DFT results

With PBE, we obtain for a MnP-type nickel monosilicide(1 0 0) slab in Pnma (5.1 Å film) a workfunction of 4.72 eV. Experiment gives NiSi (Pnma) a work function of 4.84 eV (approximate value).
With PET-OMAD-S (machine-learned potential), we obtain for a monoclinic GeSiN₂O(0 0 1) slab in P2₁ (14.4 Å film) a surface energy γ of 1.56 J m-2.
With HSEsol, we obtain for a trigonal ordered Cd₀.₂₅Zn₀.₇₅O(11-20) slab in P3m1 (4.9 Å film) an ionization potential (IP) of 6.99 eV.
With optB88-vdW, we obtain for CdI2-type ferrous iodide a N(E) within ~0.4 eV of E_F of 1.023 states/eV per atom and a largest single-site spin moment (m_max) of 3.374 μB. Experiment gives FeI2 (P-3m1) an ordered moment of 3.7 μB (for Fe).
With LDA, we obtain for a L10 NiFe(1 1 0) slab (8.9 Å film) a N(E) within ~0.2 eV of E_F of 1.018 states/eV per atom and a largest single-site spin moment (m_max) of 2.875 μB.
Calculations on NbMnP in Pnma with LDA (VWN) yield a magnetization M of 0.28 μ_B/atom.
Calculations on ilmenite CdTiO3 in R-3 with HSE06+D3(BJ)-ATM yield a computed bandgap energy of 4.69 eV. Experiment gives CdTiO3 (R-3) a band gap of 4.0 eV (film, 151.04 nm, UV-Vis transmission).
Calculations on TaW3Ge4Si4 in Cm with r²SCAN yield a formation energy from the elements of -0.12 eV per atom.
Calculations on monoclinic HfGe₂SiO₈ in P2 with HSE03 yield a computed widest gap in the density of states around E_F of 4.215 eV and a computed energy of the lowest unoccupied state relative to the highest occupied state of 4.215 eV.
With PBE, we obtain for a neutral Se-on-Sn antisite (next to 6 S) in Sn4S7Se in R3m (24-atom cell, from the pure elements) a formation energy of 2.12 eV.
With PBE0@PBE, we obtain for 3R-molybdenum diselenide in R3m a computed bandgap energy of 1.84 eV. Experiment gives MoSe2 (3-layer polytype, R3m) an optical gap of 1.51 eV (nanostructure, 2 layers, photoluminescence).
Calculations on tetragonal PtNi₄Al₅ in P4/mmm with PBE yield a N(E) within ~0.2 eV of E_F of 0.414 states/eV per atom.
Calculations on a zinc-blende aluminum arsenide(1 1 0) slab (4.1 Å film) with PBE yield a conduction band minimum below the vacuum level of 3.69 eV. When AlAs (F-43m) is measured, the electron affinity is 3.5 eV (300 K).
Calculations on a CdSb-type zinc monoantimonide(0 1 0) slab (11.7 Å film) with HSE06@PBE yield a conduction band minimum below the vacuum level of 3.92 eV.
Calculations on Cd substituting for Ga in Ga2AlN3 in Immm (1 in 10) with mBJ yield a computed widest gap in the density of states around E_F of 2.702 eV and a computed energy of the lowest unoccupied state relative to the highest occupied state of 0.000 eV. When Ga2AlN3 (alloy, P63mc) is measured, the band gap is 4.09 eV (film, photoluminescence peak).
Calculations on cubic ordered SrSe₀.₇₅S₀.₂₅ in Pm-3m with r²SCAN yield a conduction-band effective mass of 0.40 m_e.
Calculations on an orthorhombic TiSnO₄(0 1 0) slab in Cmmm (6.7 Å film) with PBE (remark: doubtful: it includes the strain energy of another functional's geometry) yield a surface energy γ of 0.50 J m-2.
Calculations on a monoclinic ordered Sc₀.₆Ga₀.₄N(1 0 0) slab in C2/m (13.5 Å film) with r²SCAN yield an ionization potential (IP) of 4.41 eV.
Calculations on a neutral oxygen vacancy defect in calcite calcium carbonate in R-3c (30-atom cell, from the pure elements) with MACE-MPA-0 (machine-learned potential) yield a formation energy of 5.44 eV.
With LDA, we obtain for a sheet of Bi4S3Te3 in C2/m (1 layer) an ionization potential (IP) of 5.59 eV.
Calculations on a monoclinic WMo₆(1 1 0) slab in C2/m (4.3 Å film) with PET-OMAD-S (machine-learned potential) yield a surface energy γ of 3.13 J m-2.
Calculations on monoclinic W₆C₅ in C2/m with PBEsol yield a unit-cell parameter a of 5.268 angstrom, a b lattice parameter of 9.124 angstrom, a lattice constant c of 5.246 angstrom, a mass per unit volume of 16.24 g/cm^3, an average nearest-neighbor distance ⟨d_NN⟩ of 2.141 angstrom and a conventional-cell β of 109.4 degrees.
Calculations on cuprite-type Ag2O in Pn-3m with LDA (remark: doubtful) yield a formation energy from the elements of -0.13 eV per atom. Experimentally, it has a formation enthalpy of -0.107 eV/atom (298 K, Kubaschewski thermochemical tables).
With MACE-MPA-0 (machine-learned potential), we obtain for tetragonal ordered Al₀.₅In₀.₅N in P4/mmm a volume of 11.0 Å³/atom.